α-Cu(NO3)2: theory against experiment

### Volume
| source | value | notes |
|---|---|---|
| lab | 12.92 Å³/atom | diffraction |
| r²SCAN+U | 13.07 Å³/atom | calculated |
| r²SCAN | 13.12 Å³/atom | calculated |
| r²SCAN+U+rVV10 | 12.37 Å³/atom | calculated |